| compound | space group | case | lab value | method | remark | result |
|---|---|---|---|---|---|---|
| gamma′-trinickel aluminide | - | - | saturation moment per atom 0.0563 μB (magnetization measurement) | PBEsol | - | net spin moment 0.18 μ_B/atom |
| PdSe | P42/mbc | on the r2SCAN structure | - | G0W0 from PBE | - | computed minimum direct energy gap 0.66 eV |
| Rb2CO3 | P21/c | - | - | BEEF-vdW | - | computed minimum direct energy gap 3.33 eV |
| WTe2 | Pmn21 | - | WTe2 (1T' monolayer, Pmn21): band gap 0.06 eV (monolayer, film, doped, ARPES) | PBE+D3 | - | computed energy gap 0.00 eV |
| EuIrGe3 | I4mm | - | bulk modulus 100 GPa (powder, 295 K, synchrotron XRD to 38 GPa in neon) | revPBE+D3 | - | bulk modulus B_0 104 GPa |
| alpha-beryllium oxide | - | - | Debye temperature 1173 K | PBE0 | - | θ_Debye 1283 K |
| EuCdGeS₄ | Ama2, orthorhombic | - | - | rVV10 | - | a 10.192 angstrom; b-axis lattice constant 10.137 angstrom; length of lattice vector c 6.540 angstrom |
| orthorhombic BaBr2 | Pnma | - | - | HSE06 | - | computed energy gap 5.54 eV |
| wulfenite (PbMoO4) | I41/a | - | - | B3LYP | - | computed energy gap 4.47 eV |
| KZn₄(BO₃)₃ | P2/c, monoclinic | - | volume 12.70 Å³/atom (diffraction) | BEEF-vdW | - | volume per atom 13.3 A^3/atom |
| ferroelectric lithium niobate | - | based on the r2SCAN crystal structure | refractive index 2.29 (at 633 nm, zero field), size of the birefringence 0.09 (single crystal, at 589 nm) | r2SCAN with independent particles and HSE06's gap, at 589 nm | - | refractive index n 2.23; birefringence 0.106 |
| wurtzite-stannite Cu₂MgSiS₄ | - | - | - | vdW-DF3-opt2 | - | ΔE_f -0.77 eV/atom |
| BeAl₆O₁₀ (beryllium hexaaluminate) | P2₁/c, monoclinic | - | - | vdW-DF-cx | - | volume per atom 8.8 A^3/atom |
| ZrGeO₄ (zirconium germanate) | I4₁/a, tetragonal | - | - | revPBE+D3 | - | computed minimum direct energy gap 4.04 eV |
| Heusler Ru2MnGa | Fm-3m | - | - | BLYP | in its own antiferromagnetic order | net spin moment 0.00 μ_B/atom |
| CrB-type NbB | Cmcm | - | Debye temperature 566 K (calorimetric, traces of Nb3B2, low-temperature specific heat) | vdW-DF-cx | - | longitudinal sound velocity 8.51 km/s; transverse sound velocity v_t 5.22 km/s; θ_Debye 763 K |
| K₂CrO₄ (potassium chromate) | Pnma, orthorhombic | - | - | B3LYP | the highest of several in any direction | longitudinal optical phonon frequency at the Γ point 995 cm-1 |
| tetragonal CsPb2Br5 | I4/mcm | - | - | r2SCAN+rVV10, at 300 K with vibrations | - | volume per atom 34.7 A^3/atom |
| C15 ZrV2 | Fd-3m | - | - | r2SCAN+rVV10 | in its own antiferromagnetic order | net spin moment 0.00 μ_B/atom |
| matlockite-type BaClF | P4/nmm | - | - | B3LYP | - | computed energy gap 7.24 eV |
| Sc₂Co | I4/mcm, tetragonal | - | formation enthalpy -80.2 kJ/mol (give or take 0.02, by direct synthesis calorimetry) | PET-OMATPES (a learned potential that was trained on r2SCAN), at its own relaxed structure and not DFT's | - | ΔE_f -0.15 eV/atom |
| alpha-dibismuth trimolybdenum dodecaoxide | - | - | - | PBE0 | - | optical dielectric constant 4.39 |
| tetragonal barium carbide | - | - | a = 4.4, c = 7.04 Å (CaC2 type) | r2SCAN+rVV10 | - | a 4.349 angstrom; length of lattice vector c 7.221 angstrom |
| ZrW2O8 | P213 | - | a = 9.159 Å (cubic) | SCAN | - | a 9.187 angstrom |
| half-Heusler ZrNiSn | F-43m | - | - | r2SCAN | - | elastic constant C33 257 GPa; elastic constant C44 73.4 GPa; elastic constant C66 73.4 GPa |
| T′-phase neodymium cuprate | - | lattice parameters and atomic positions from r2SCAN+U | - | HSE06 | 4f levels left out | computed energy gap 2.33 eV |
| Mg₁₀Si₃O₁₄(OH)₄ | Pnn2, orthorhombic | - | Mg10Si3O14(OH)4 (superhydrous phase B, Pnnm): bulk modulus 142.6 GPa (quartz pressure standard, diamond anvil cell) | PBEsol, Reuss's bound at 300 K, on the crystal relaxed again in that | - | bulk modulus B_0 136 GPa |
| ilmenite NaBiO3 | R-3 | - | band gap 2.53 eV | r2SCAN0 | - | computed energy gap 3.89 eV |
| A-type praseodymium(III) oxide | P-3m1, trigonal | - | formation enthalpy -1810 kJ/mol (powder, 298 K, solution calorimetry) | BLYP | - | ΔE_f -3.39 eV/atom |
| BaGd₂ZnO₅ | Pnma, orthorhombic | - | a = 7.157, b = 12.494, c = 5.774 Å (orthorhombic green phase (BaY2CuO5 type), (Pbnm setting, x-ray powder Rietveld refinement, on the paper's own axes) | r2SCAN+rVV10 | - | a 12.424 angstrom; b-axis lattice constant 5.749 angstrom; length of lattice vector c 7.114 angstrom |
| Mn₃Si (trimanganese silicide) | Fm-3m, cubic | - | formation enthalpy -137 kJ/mol (298 K) | PBEsol | - | ΔE_f -0.33 eV/atom |
| ε-FeSi | P213 | - | formation enthalpy -19 kcal/mol (298 K) | LAK | - | ΔE_f 0.00 eV/atom |